As measured, Ba2CoMoO6 (Fm-3m) has an ordered moment of 2 μB (for Co, 4 K, neutron diffraction). At the r2SCAN+U level, double perovskite Ba2CoMoO6 shows a maximum on-site magnetic moment of 2.64 μB, a saturation magnetization of 0.00 T and a min(E_non-FM) − EFM of -9 meV per magnetic atom. Experiment gives NaCrS2 (R-3m) an ordered moment of 2.48 μB (for Cr, powder neutron diffraction). At the DFT-PBE level, O3-type NaCrS2 shows a maximum on-site magnetic moment of 2.67 μB, a saturation magnetization of 0.00 T and a min(E_non-FM) − EFM of -4 meV per magnetic atom. At the r2SCAN+U level, MnTcI2Br4 [C2] shows a maximum on-site magnetic moment of 4.53 μB, a saturation magnetization of 0.00 T and a min(E_non-FM) − EFM of -15.2 meV per magnetic atom. At the DFT-r2SCAN level, Eu1 O3 Y1 [P3m1, No. 156] (remark: the magnetic order is undecided) shows a maximum on-site magnetic moment of 5.95 μB, a saturation magnetization of 1.00 T and a min(E_non-FM) − EFM of 1 meV per magnetic atom. At the DFT-r2SCAN level, Ba2 Cu1 O6 Tc1 [I4/mmm, No. 139] (remark: the magnetic order is undecided) shows a maximum on-site magnetic moment of 0.59 μB, a saturation magnetization of 0.14 T, an absolute spin polarisation at the Fermi level of 65 % and a min(E_non-FM) − EFM of 4 meV per magnetic atom. According to DFT-PBE, Co6 Cu1 Fe4 Zr1 [P4/mmm, No. 123] has a maximum on-site magnetic moment of 2.84 μB, a saturation magnetization of 1.51 T, an absolute spin polarisation at the Fermi level of 51 % and a min(E_non-FM) − EFM of 188 meV per magnetic atom. At the DFT-r2SCAN level, K2 La2 Mn1 Te5 [Cm, No. 8] shows a maximum on-site magnetic moment of 4.49 μB, a saturation magnetization of 0.00 T and a min(E_non-FM) − EFM of -44 meV per magnetic atom. According to DFT-r2SCAN, Cu1 Gd1 I5 Li1 [Cc, No. 9] (remark: the magnetic order is undecided) has a maximum on-site magnetic moment of 7.00 μB, a saturation magnetization of 0.28 T and a min(E_non-FM) − EFM of 0.0 meV per magnetic atom.